First-principles data

Ti3Hf2W3Si8 (space group Pmm2)
functional: DFT (PBEsol)
electronic density of states near the Fermi level (within about 0.4 eV): 0.529 states/eV per atom

Ga2AlP3 (space group C222)
functional: DFT (PBE)
V/N: 20.9 A^3/atom

CaCu5-type lanthanum pentanickel, +1% (0001) biaxial strain
functional: DFT (PBEsol)
magnetic moment: 0.20 μB per atom

paraelectric lithium niobate
functional: PET-OMat-S (machine-learned potential)
V/N: 11.1 A^3/atom
experiment: volume 10.29 Å³/atom (diffraction)